## Ag2SiTe3 in Cc, on the lattice of Ag2GeTe3
GGA-PBEsol results
mean nearest-neighbour (NN) spacing: 2.610 Å
average of the 4 shortest interatomic distances from the Si site: 2.583 Å

## MgZn3S4 (magnesium zinc sulfide) in Pm
vdW-DF-C09 results
remark: doubtful: it includes the strain energy of another functional's geometry
heat of formation: -1.1 eV atom⁻¹

## NbSiCSn in Pmm2
rev-vdW-DF2 results
D(E) averaged from about 0.2 eV below to about 0.2 eV above E_F: 0.627 states/eV per atom
Fermi velocity averaged over the Fermi surface: 3.254 10⁵ m/s

## GeSi3 in Pmn21
SevenNet-l3i5 (machine-learned potential) results
remark: without LO-TO splitting
highest phonon wavenumber at q = 0 (without LO–TO splitting): 444 cm-1
measured: Si0.75Ge0.25 (diamond-type random alloy, Fd-3m): highest zone-centre phonon 502 cm⁻¹ (film, 300 K, Raman scattering)

## Ta2WMo3C6 (tantalum tungsten molybdenum carbide) in Cm
LDA results
remark: doubtful: it includes the strain energy of another functional's geometry
heat of formation: -0.2 eV atom⁻¹

## Sr2TiPbO6 (strontium titanium lead oxide) in I4/m
MACE-MPA-0 (machine-learned potential) results
min. optical phonon freq. at Γ (imag. as negative): -73.42 cm-1

## RhCo in P-6m2
GGA-PBE results
mean atomic volume: 13 Å^3/atom

## K2NiF4-type RuSr2O4, +3% biaxial strain in the (100) plane
GGA-PBE results
c lattice constant: 13.27 Å
volumetric mass density: 5.621 g/cm3
mean nearest-neighbour (NN) spacing: 2.163 Å
smallest first-neighbour distance of oxygen: 1.896 Å
distance from O to its farthest first-shell neighbor: 2.130 Å
ε_zz (z normal to the (100) plane): -2.266 %
measured: unstrained RuSr2O4 (K2NiF4 type, I4/mmm): a = 3.87, c = 12.74 Å, density 5.911 g/cm³